First-principles data

## Ti2W3 in R-3m, +3% biaxial strain in the (0001) plane, other dimensions held
EAM (force field) results
remark: without LO-TO splitting
highest Γ-point phonon frequency: 269 cm^-1

## Ti6RuAlC4 in P-6m2
PBEsol results
compression modulus: 195 GPa

## Zn5HgS6 in C222, orthorhombic
PET-MAD-S 1.6 (machine-learned potential) results
remark: without LO-TO splitting
highest Γ-point phonon frequency: 323 cm^-1

## K2GeH6 in Fm-3m, cubic
LDA results
compression modulus: 25 GPa

## SnIn2Rh2 in P-3m1, trigonal
SevenNet-l3i5 (machine-learned potential) results
ΔEf: -0.4 eV/atom

## CaSn2Pb2S5 in Imm2
r2SCAN results
ΔEf: -0.9 eV/atom

## AuCs5O2S in P4/mmm, tetragonal
SevenNet-l3i5 (machine-learned potential) results
remark: without LO-TO splitting
highest Γ-point phonon frequency: 539 cm^-1

## Pb5CuY in P4/mmm, tetragonal
HSE06 results
density of states N(E) averaged over approximately EF ± 0.2 eV: 0.411 states/eV per atom
C11: 56.25 GPa
C12: 49.74 GPa
C13: 50.88 GPa
C33: 50.98 GPa
C44: -0.37 GPa

## NiIrMnTi in Pmmm, orthorhombic
PBEsol results
remark: not the ground state; doubtful: it relaxed to a cell whose proportions differ from the given one's by over 8%
magnetization M: 0.6 Bohr magnetons per atom

## In3AlN2PAs in P1, triclinic, -3% uniaxial strain along [001]
r2SCAN results
remark: without LO-TO splitting
highest Γ-point phonon frequency: 672 cm^-1

## Ca2MgTe3 in P-3m1
LDA results
wavenumber of the lowest-lying optical phonon at the Brillouin zone centre (negative if imaginary): 70.27 cm^-1

## Sc2ZnAl3 in P63/mmc
r2SCAN results
basal-plane resistivity due to electron-phonon scattering at 300 K: 35.72 μΩ cm
ρc (phonon-limited, 300 K): 25.82 μΩ cm
λ: 0.441
electronic mean free path at T = 300 K: 4.617 nm

## ZrTi3 in Cmcm
mBEEF results
remark: doubtful: it includes the strain energy of another functional's geometry
ΔEf: 0.1 eV/atom

## 6H-SiC in P63mc, +0.5% biaxial strain in the (10-10) plane
PBEsol+D3(BJ) results
volume: 10 Å^3/atom
measured: unstrained SiC (6-layer polytype, P63mc): volume = 10.36 Å³/atom (diffraction)

## Mg3Pt6CoNi2 in C2/m
MACE-MPA-0 (machine-learned potential) results
S-wave velocity of the polycrystalline material: 2.316 km/s
Debye temperature from elastic wave velocities: 316.3 K

## Ag3Rb2FrAs2 in R-3m, rhombohedral
r2SCAN results
remark: without LO-TO splitting
highest Γ-point phonon frequency: 229 cm^-1